Simulation summary

Crystal, Space group, Method, Remark, Total magnetic moment per atom [μB/atom], experimental value
orthorhombic AgCs2F4, "Cmce, #64", DFT (r2SCAN), -, 0.1, saturation moment per atom = 0.1286 μB (saturation magnetization)
B20 RuSi, -, DFT (r2SCAN), -, 0.0, -
monoclinic Ba2Bi2O5, "P21/c, #14", r2SCAN+rVV10, -, 0.0, -
S, R-3, r2SCAN+rVV10, -, 0.0, -
MnCo5Al4, P4/mmm, DFT (r2SCAN), the magnetic order is undecided, 0.5, -
tetragonal IrN2Sr2, "I4/mmm, #139", DFT (r2SCAN), -, 0.0, -
tetragonal Ba2HfO6Ti, "P4mm, #99", DFT (r2SCAN), -, 0.0, -
monoclinic CdCu9K2O26V6, "Pm, #6", r2SCAN+U, the magnetic order is undecided, 0.0, -
Mg2SnN, P63/mmc, DFT (r2SCAN), -, 0.0, -
CdP2Sn chalcopyrite, -, hybrid DFT (HSE06), -, 0.0, -
tetragonal GaMn2, "I4/mmm, #139", DFT (r2SCAN), -, 0.0, "GaMn2 (D022, I4/mmm): saturation moment per atom = 0.47 μB"
TlSe-type InGaSe2, I4/mcm, r2SCAN+rVV10, -, 0.0, -